PBEsol+SOC gives SrPtNi4 (P-6m2) a magnetic moment per atom of 0.2 Bohr magnetons per atom.

DFT (PBEsol) predicts that NaYPo2 (R-3m) has a mean atomic volume of 33 Å3/atom.

DFT (r2SCAN) gives MgTiCdGa (Pmmm) (-1.5% biaxial strain in the (010) plane) a distance from Ti to its farthest first-shell neighbor of 2.979 Å and a strain along the (010) plane normal of 1.154 %.

PET-OMat-S (machine-learned potential) predicts that MgZrTe2 (P6_3/mmc) has a mean atomic volume of 25 Å3/atom.

N12-SX predicts that Se2S (P1) has a calculated direct band gap of 2.533 eV.

PET-OMat-S (machine-learned potential) gives WS3 (Pm-3m) (+0.5% uniaxial strain along [111]) a mean atomic volume of 26 Å3/atom.

SevenNet-l3i5 (machine-learned potential) gives MnNi4Ge6 (I-42m) a formation energy of -0.2 eV atom⁻¹.

DFT (PBEsol) gives Ba2LaRuO6 (R-3) (+2% uniaxial strain along [0001]) a largest on-site spin moment of 1.500 μB, an energy difference ΔE with respect to the unstrained lattice of 1.710 meV/atom and a σ (uniaxial, tension positive) of 1.736 GPa. When unstrained Ba2LaRuO6 (P-1) is measured, the ordered moment is 1.96 μB (powder, for Ru, neutron diffraction).